Computed values

Within PBE, caesium tetrachlorocadmate (Fddd, orthorhombic) is found to have a volumetric mass density of 2.81 g/cm³, an energy relative to competing phases of 4 meV/atom and an E_coh of 2.81 eV per atom.
Cu5ScS4 (Pm, monoclinic) was studied in r2SCAN, where its enthalpy of formation equals -0.7 eV per atom.
anti-Ruddlesden–Popper Ba4As2O was studied in an optimally tuned hybrid (PBE-based, with a spin-orbit correction), where its computed Eg^dir − Eg (optimally tuned hybrid) equals 0.00 eV.
Within r2SCAN+rVV10, LaThPSe3 (P21/m) is found to have an elastic shear modulus of 44 GPa and a Young's modulus E of 113 GPa.
Li2TlLaO4 (I-42m, tetragonal) was studied in r2SCAN, where its enthalpy of formation equals -2.1 eV per atom.
Within HSE06, CsBe2F5 (P31m) is found to have a mean atomic volume of 16 A^3/atom. As measured, CsBe2F5 (P4132) has a volume of 15.62 Å³/atom (diffraction).
KBH4 (P42/nmc) was studied in PBE, where its volumetric mass density equals 1.19 g/cm³, its energy relative to competing phases equals -203 meV/atom and its E_coh equals 3.10 eV per atom. When KBH4 (Fm-3m) is measured, the density is 1.17 g/cm³.
Within r2SCAN, RbKO (Pnma, orthorhombic) is found to have an enthalpy of formation of -1.1 eV per atom.